Sr₂KAsI₂ (P6̄m2); GW (G0W0@PBE); computed smallest direct gap 1.814 eV
In₂Sc₂YN₅ (Immm); GGA-PBEsol; computed smallest direct gap 1.138 eV
ZnCaAsI (Pmm2); GGA-PBE; computed smallest direct gap 1.634 eV
Ti₂SrBaO₆ (P4/mmm), -1.2% (100) biaxial strain; GLLB-SC; computed smallest direct gap 4.049 eV; vs lab value: Ti2SrBaO6 (alloy, Pm-3m): smallest direct gap = 3.96 eV (film, optical transmittance)
Bi₂S₃ (R3̄m), +1.5% (0001) biaxial strain; GW (G0W0@PBE); computed smallest direct gap 0.996 eV; vs lab value: Bi2S3 (Pnma): smallest direct gap = 1.7 eV (electrodeposited film)
Ge₄SSe₂Te (Pm); r²SCAN; computed smallest direct gap 0.835 eV
cotunnite-type MgH₂; WC; computed smallest direct gap 3.377 eV
NaCl-type SrSe, at 2 GPa; GW (G0W0@PBE); computed smallest direct gap 4.100 eV; vs lab value: SrSe (Fm-3m) at ambient pressure: smallest direct gap = 4.47 eV (single crystal, optical spectra)
In₂Sc₃N₅ (I4/mmm); GGA-PBEsol; computed smallest direct gap 0.489 eV
alpha-CsCl (Pm-3m), +0.75% biaxial strain in the (111) plane; r²SCAN; computed smallest direct gap 5.908 eV; vs lab value: unstrained CsCl (Pm-3m): band gap = 8.3 eV
r-BN; HSE06@PBE; computed smallest direct gap 6.119 eV; vs lab value: BN (hexagonal (h-BN), P63/mmc): smallest direct gap = 6.45 eV (film, doped, 300 K, photocurrent excitation spectroscopy)
TiSi₂O₆ (C2); GW (G0W0@PBE); computed smallest direct gap 7.349 eV